According to PBEsol, MnPt₅ in Cmmm, #65 ((010) biaxial strain, ε = -1%) has a mean atomic volume of 14.6 A^3/atom.
According to LDA, Au₂In in I4/mmm, #139 has a ΔEf of -0.16 eV atom⁻¹.
According to LDA, CaSnSr in F4̄3m, #216 has a bulk modulus B of 32 GPa.
At the PET-OMAD-S+D3(BJ) (machine-learned potential) level, HfTiS4 in P2/m shows a frequency of the highest optical mode at Γ in the computed cell of 363.7 cm-1.
According to PBEsol, AlInO₆Y₂ in P2₁/c, #14 has a θD^el of 545.6 K.
According to r²SCAN+D3(BJ), GeRu₂Zr in P4/mmm, #123 has a mean atomic volume of 15.0 A^3/atom.
At the HISS+SOC level, D022 tantalum trialuminide shows a mean atomic volume of 15.5 A^3/atom. In experiments on it, the volume is 15.75 Å³/atom (293 K, diffraction).
At the r²SCAN level, B₂Se₄Sr in Cccm, #66 shows a D_calc of 4.423 g/cm^3, an average nearest-neighbor distance of 2.233 Å, a cell length a of 5.540 Å, a lattice parameter b of 10.72 Å, a unit cell dimension c of 10.75 Å and an avg. NN distance at the Se site (2 neighbors) of 2.075 Å.
At the PBEsol level, Ti4AgC2Sb in P-6m2 shows an electrical resistivity at 300 K of 32.0 μΩ·cm.
At the PBEsol level, Ba₃S₆SnSr₂ in C2, #5 (remark: doubtful) shows a conduction-band effective mass of 0.45 m_e.
At the r²SCAN level, chalcopyrite zinc silicon nitride ((001) biaxial strain, ε = +1%) shows a mean atomic volume of 10.3 A^3/atom.
According to r²SCAN+rVV10, Ni5PtB6 in Cm has a mean atomic volume of 9.1 A^3/atom.
At the r²SCAN level, MgGeP2 in P-4m2 shows a D_calc of 3.004 g/cm^3, an average nearest-neighbor distance of 2.396 Å, a cell length a of 3.849 Å, a unit cell dimension c of 5.928 Å and an avg. NN distance at the Mg site (4 neighbors) of 2.500 Å. In the lab, MgGeP2 (sphalerite, F-43m) shows a density of 2.92 g/cm³ (298 K, X-ray).
According to vdW-DF-C09, TiIn in Pmma has a ⟨vF⟩ of 2.278 10⁵ m/s.
At the PET-OMat-S+D3(BJ) (machine-learned potential) level, Al₅GaN₆ in P3m1, #156 shows a mean atomic volume of 10.6 A^3/atom.
According to optB88-vdW, As₂BaIr in R3̄m, #166 has a ΔEf of -0.71 eV atom⁻¹.
At the WC level, CsKSSe in P3m1, #156 shows a ΔEf of -0.96 eV atom⁻¹.
At the PBEsol+DMFT level, Y3Ru2In in P4/mmm (+2% biaxial strain in the (110) plane) shows a largest local d moment surviving at long times in the paramagnet of 0.084 Bohr magnetons, a largest unscreened (instantaneous) d-shell local moment of 1.462 Bohr magnetons and a QP mass enhancement of 1.082.
According to PBEsol, ordered HgSe₀.₇₅Te₀.₂₅ in Amm2, #38 has a θD^el of 141.1 K.
At the PET-OMat-S (machine-learned potential) level, BiO₅V in C2/c, #15 shows a mean atomic volume of 16.6 A^3/atom.
According to M05, Al₂In₃P₄Sb in R3m, #160 has a calculated energy gap of 1.72 eV.
At the optB88-vdW level, BPbTi₃ in Pm3̄m, #221 (remark: without LO-TO splitting) shows a highest phonon wavenumber at q = 0 (without LO–TO splitting) of 638 cm-1.
At the rev-vdW-DF2 level, Heusler Pd₂ScSn shows a ΔEf of -0.77 eV atom⁻¹.
At the revTPSS level, B₂Li₂SSeTe₂ in C2, #5 shows a calculated minimum vertical band gap of 1.605 eV.